Simulation summary

With OFR2, we obtain for XA-type CoFe$_{2}$Si a spin contribution to the Fe magnetic moment of 2.67 μ_B and a spin contribution to the Co magnetic moment of 1.10 μ_B.

With vdW-DF3-opt2, we obtain for IrEuGe$_{3}$ (I4mm) an E$_{f}$ of -0.62 eV per atom.

With BEEF-vdW, we obtain for NaCl-type sodium bromide a cell length a of 6.044 Å. In experiments on it, a = 5.96 Å (rock-salt (B1), 298 K).

Calculations on omeiite (OsAs$_{2}$) (at the r2SCAN geometry) with evGW0 yield a theoretical energy gap of 1.01 eV. Experiment gives it an optical gap of 0.9 eV (298 K, diffuse reflectance).

With PBE+D3, we obtain for cubic barium stannate a high-frequency relative permittivity of 5.01. Experimentally, BaSnO3 (Pm-3m) has an electronic permittivity of 3.39 (cubic perovskite, single crystal).

With r2SCANh, we obtain for molybdenum diiodide (Cmce) a cell length a of 16.682 Å, a unit-cell parameter b of 12.780 Å and a length of lattice vector c of 12.774 Å. Experiment gives it a = 15.803, b = 12.562, c = 12.562 Å (diffraction, on the paper's own axes).

Calculations on Cu3SbSe3 (Pnma) (on the r2SCAN structure) with an optimally tuned hybrid with spin-orbit coupling yield a theoretical smallest valence-to-conduction band separation at the same k-point of 1.52 eV.

Calculations on GdPt (Pnma) with rVV10 yield a cell length a of 7.213 Å, a unit-cell parameter b of 4.568 Å and a length of lattice vector c of 5.691 Å. Experiment gives it a = 7.088, b = 4.499, c = 5.591 Å (polycrystal, diffraction, on the paper's own axes).

Calculations on CrB-type PtHf with r2SCAN yield a cell length a of 3.379 Å, a unit-cell parameter b of 10.314 Å and a length of lattice vector c of 4.271 Å.

With PBEsol, we obtain for CoS2 (Pa-3) a volume of 13.1 Å³ per atom. Experimentally, it has a volume of 14.16 Å³/atom (295 K, diffraction).

With optB86b-vdW, we obtain for 1T-titanium diselenide (P-3m1) a polycrystalline shear modulus G of 26.1 GPa, a polycrystalline Young's modulus E of 63.8 GPa, an orientation-averaged Poisson's ratio of 0.222, an elastic constant C$_{11}$ of 113 GPa, an elastic constant C$_{12}$ of 25.4 GPa and an elastic constant C$_{13}$ of 16.3 GPa. When TiSe2 (P-3m1) is measured, the C11 is 120 GPa (trigonal, single crystal, inelastic neutron scattering) and the C12 is 42 GPa (trigonal, single crystal, inelastic neutron scattering).

With revTPSS, we obtain for HgSO4 (Pmn21) a cell length a of 6.650 Å, a unit-cell parameter b of 4.831 Å and a length of lattice vector c of 4.883 Å. When HgSO4 (Pmn21) is measured, a = 6.581, b = 4.785, c = 4.821 Å (diffraction, on the paper's own axes).

Calculations on L12 Cu$_{3}$Pt with PBE yield an E$_{f}$ of -0.14 eV per atom. As measured, it has a formation enthalpy of -43.2 kJ/mol, or -0.112 eV per atom.

With revPBE, we obtain for ZrW2O8 (P213) a cell length a of 9.344 Å. In the lab, it shows a = 9.159 Å (cubic).

With PBEsol, we obtain for Co3Al2Si3O12 (Ia-3d) a bulk modulus B of 180 GPa.

Calculations on MnCoNiLi$_{3}$O$_{6}$ (C2) with r2SCANh yield a spin contribution to the Ni magnetic moment of 1.66 μ_B and a spin contribution to the Mn magnetic moment of 2.60 μ_B.